Computed values

HSE12 predicts that orthorhombic CSi<sub>3</sub>Sn<sub>2</sub> (space group No. 44) has a theoretical band gap of 0.00 eV.
HSE06 predicts that monoclinic AsGa<sub>2</sub>In<sub>2</sub>P<sub>2</sub>Sb (space group No. 3) has a theoretical band gap of 0.61 eV.
LDA predicts that monoclinic NbS<sub>3</sub>Te<sub>3</sub>Zr<sub>2</sub> (space group No. 8) has a theoretical band gap of 0.00 eV.
CAM-B3LYP gives orthorhombic O<sub>4</sub>SiSn (space group No. 65) a theoretical band gap of 7.39 eV.
HLE16 gives rhombohedral MgTe<sub>7</sub>Zn<sub>6</sub> (space group No. 160) a theoretical band gap of 2.16 eV.
HSE06 predicts that tetragonal HfPdSc<sub>2</sub> (space group No. 123) has a theoretical band gap of 0.00 eV.
GW (G0W0@r2SCAN) predicts that trigonal Na<sub>2</sub>S<sub>4</sub>ScY (space group No. 164) has a theoretical band gap of 3.67 eV.
HSE06 gives rhombohedral Be<sub>3</sub>HgS<sub>3</sub>Se (space group No. 160) (+1% uniaxial strain along [11-20]) a theoretical band gap of 2.25 eV.
TPSSh predicts that monoclinic Br<sub>6</sub>PRb (space group No. 12) has a theoretical band gap of 1.38 eV.
DD-r2SCANH predicts that CdZn3Se4 (space group P-4m2) (-1.5% biaxial strain in the (110) plane) has a theoretical band gap of 2.37 eV. In the lab, CdZn3Se4 (alloy, F-43m) shows a band gap of 2.46 eV (film, 15 K, photoluminescence).
HSE06 gives trigonal Hf<sub>2</sub>SSe<sub>5</sub>Zr (space group No. 156) a theoretical band gap of 1.13 eV.
WC predicts that AlBi₂Tl (space group No. 122) has a theoretical band gap of 0.00 eV.
r2SCAN predicts that tetragonal Au<sub>4</sub>Sc<sub>3</sub>Ti (space group No. 123) has a theoretical band gap of 0.00 eV.
r2SCAN gives Fr5CuO2Po (space group P4/mmm) (+1.5% uniaxial strain along [110]) a theoretical band gap of 0.38 eV.
HSE06 predicts that monoclinic AsNbP (space group No. 12) (+3.6% shear strain between [001] and [010]) has a theoretical band gap of 0.00 eV.
HSE06 predicts that tetragonal Al<sub>2</sub>STe<sub>2</sub> (space group No. 109) has a theoretical band gap of 2.35 eV.
HSE06 predicts that monoclinic WB (tungsten monoboride) (space group No. 11) has a theoretical band gap of 0.00 eV. As measured, WB (β, orthorhombic Bf CrB-type, Cmcm) has a band gap of 0 eV (metallic, no gap).
r2SCAN gives orthorhombic Au<sub>4</sub>Rb<sub>4</sub>SSe<sub>2</sub>Te (space group No. 44) a theoretical band gap of 2.13 eV.
HSE06 predicts that monoclinic CdSSeZn (space group No. 8) (at 0.5 GPa) has a theoretical band gap of 2.15 eV. As measured, Cd0.5Zn0.5S0.5Se0.5 (wurtzite, P63mc) has a band gap of 2.43 eV (film, 300 K, optical transmission).
evGW0@r2SCAN predicts that rhombohedral Ag<sub>2</sub>Cl<sub>6</sub>GaNa (space group No. 146) (on the lattice of NaAg2InCl6) has a theoretical band gap of 4.52 eV.
HSE06+D3(BJ) gives HfTi2S4Se2 (space group P-3m1) a theoretical band gap of 0.34 eV.
HSE06 gives cubic Cd<sub>2</sub>LaY (space group No. 225) a theoretical band gap of 0.00 eV.
r2SCAN+SOC gives tetragonal AlCuPt<sub>2</sub> (space group No. 99) a theoretical band gap of 0.00 eV.
HSEsol predicts that orthorhombic CdScSn (space group No. 63) has a theoretical band gap of 0.00 eV.
HLE17 predicts that monoclinic CdHg<sub>2</sub>Mg<sub>3</sub>Se<sub>6</sub> (space group No. 12) has a theoretical band gap of 1.33 eV.
rev-vdW-DF2 gives monoclinic AuClCs<sub>3</sub>I<sub>2</sub>Na (space group No. 6) a theoretical band gap of 3.23 eV.
HSE06 gives orthorhombic NbSbTa<sub>2</sub> (space group No. 40) a theoretical band gap of 0.00 eV.
PBE0+SOC gives rhombohedral Al<sub>5</sub>As<sub>4</sub>In<sub>2</sub>P<sub>3</sub> (space group No. 160) (+1% biaxial strain in the (0001) plane) a theoretical band gap of 2.23 eV.
CAM-B3LYP gives hexagonal AsLiSr (space group No. 187) (on the lattice of LiSrP) a theoretical band gap of 3.87 eV.
HSE06 predicts that CoNi5 (space group P-62m) (on the lattice of CoPd5) has a theoretical band gap of 0.00 eV.
HSEsol gives orthorhombic Se<sub>4</sub>TeZn<sub>5</sub> (space group No. 71) a theoretical band gap of 0.00 eV.
HSE06+D3(BJ) gives orthorhombic AsS<sub>3</sub>Sb (space group No. 31) a theoretical band gap of 1.65 eV. When AsS3Sb (amorphous) is measured, the optical gap is 1.87 eV (film, 298 K, indirect allowed Tauc fit, after 532 nm laser illumination, optical transmission).